Formula	Symmetry	System	Method	Result	observed
AlTaO4	C2/m	(100) surface, 11.6 Å film	DFT (LDA)	ionization potential 7.8 eV	-
TiClF(11-20) surface	P6₃/mmc	8.1 Å film	DFT (r2SCAN)	ionization potential 4.3 eV	-
WC-type NbN	P-6m2	-	DFT (PBEsol)	volume 11 Å³/atom	volume = 10.44 Å³/atom (diffraction)
Mg2Sn2As3	R3m	-	PW91	density of states within about 0.4 eV of the Fermi level 0.367 states/eV per atom	-